YLiO2 (No. 194); MACE-MPA-0 (machine-learned potential); Hill-averaged shear modulus GH: 23.00 GPa; isotropic Young's modulus in the Voigt–Reuss–Hill (VRH) scheme: 63.72 GPa; elastic stiffness coefficient c11: 168.0 GPa; elastic stiffness coefficient c12: 50.94 GPa; elastic stiffness coefficient c13: 44.82 GPa; elastic stiffness coefficient c33: 218.2 GPa
Y3AuCu2 (P4/mmm); DFT (PBEsol); ρ(300 K): 24.4 micro-ohm cm
Zn3Al (C2/m), +1% biaxial strain in the (010) plane; HISS; calculated energy band gap: 0.00 eV
ordered Cd0.5Zn0.5Te (No. 115); HISS; mean atomic volume: 31.5 Å³/atom
ReAg8 (No. 139); DFT (LDA); electronic density of states near the Fermi level (within about 0.2 eV): 0.676 states/eV per atom; electron spin polarization in an energy window around EF: -10.68 %; maximum site-projected spin moment: 1.247 μB
InGa5Bi6 (P3m1), at 4 GPa; DFT (PBEsol); lowest zone-center optical phonon frequency (negative if imaginary): 12.63 cm⁻¹
FeSi (Pm-3m), +3% biaxial strain in the (001) plane; HISS (remark: without LO-TO splitting); highest Γ-point phonon frequency: 303 cm⁻¹ [experiment: unstrained FeSi (cubic B20, P213): highest zone-centre phonon = 454 cm⁻¹ (single crystal, 4 K, far-infrared reflectivity)]
ordered Ta0.5Nb0.5Ni (No. 123), lattice parameters set to TaNbRu2 values; DFT (PBEsol); calculated energy band gap: 0.00 eV
Be6S5O (No. 157), (0001) plane strained biaxially by +0.8%; PBEsol+D3(BJ); mean atomic volume: 12.6 Å³/atom
GeO2 (Pa-3); WC; Γ-point frequency of the computational cell's topmost phonon branch: 676.8 cm⁻¹
PdPtB2 (No. 119), 4.5 GPa; HISS+SOC; calculated energy band gap: 0.00 eV
SnHg2ZnTe4 (No. 156); r²SCAN+SOC; mean atomic volume: 35.7 Å³/atom
CdZn2S2Se (I-4m2), on the lattice of MgZn2S2Se; hybrid DFT (HSE06); calculated energy band gap: 2.59 eV
Ca3Se2Te (No. 164); DFT (PBEsol); lowest zone-center optical phonon frequency (negative if imaginary): 82.74 cm⁻¹; average high-frequency dielectric constant: 6.283; directionally averaged linear coefficient of thermal expansion (CTE) at 300 K: 15.01 ppm/K; CTE perpendicular to c at 300 K: 15.39 ppm/K; linear expansion coefficient α∥c at 300 K: 14.24 ppm/K; thermodynamic Grüneisen parameter γth at 300 K: 1.469
CoCN2 (No. 194), (0001) plane strained biaxially by -3%; DFT (PBEsol); electronic density of states near the Fermi level (within about 0.2 eV): 0.353 states/eV per atom; strain energy: 11.56 meV per atom; avg. in-plane stress (+ = tension): -7.486 GPa
CsGeTlCl6 (No. 149); hybrid DFT (HSE06); calculated lowest direct bandgap: 2.670 eV
AgCuCdSnSeS3 (No. 1), under biaxial strain of +3% in the (010) plane, other dimensions fixed; PET-MAD-S 1.6 (machine-learned potential); lowest zone-center optical phonon frequency (negative if imaginary): 43.74 cm⁻¹
AcAg2BS4 (No. 23), ε_[100] = -1.2%, uniaxial; hybrid DFT (HSE06); calculated energy band gap: 1.54 eV
Nb2N (R-3m), at 8 GPa; PBEsol+SOC; electronic density of states near the Fermi level (within about 0.2 eV): 0.732 states/eV per atom; Fermi-surface average of vF: 4.017 10⁵ m/s
YScIn2N4 (No. 25), ε_[001] = -3%, uniaxial; DFT (r2SCAN); mean atomic volume: 12.7 Å³/atom
AgIn2PSe2 (No. 119), (001) plane strained biaxially by -0.5%; optPBE-vdW (remark: without LO-TO splitting); highest Γ-point phonon frequency: 295 cm⁻¹
ScInZr2C4 (Cmmm); optB88-vdW; electronic density of states near the Fermi level (within about 0.2 eV): 0.553 states/eV per atom
MgZn5S3Se3 (P3m1), +1.2% biaxial strain in the (0001) plane; DD-RSH-CAM; calculated lowest direct bandgap: 3.400 eV
TaNbWMn (No. 44); DFT (PBEsol); electronic density of states near the Fermi level (within about 0.4 eV): 0.629 states/eV per atom; Γ-point frequency of the computational cell's topmost phonon branch: 241.3 cm⁻¹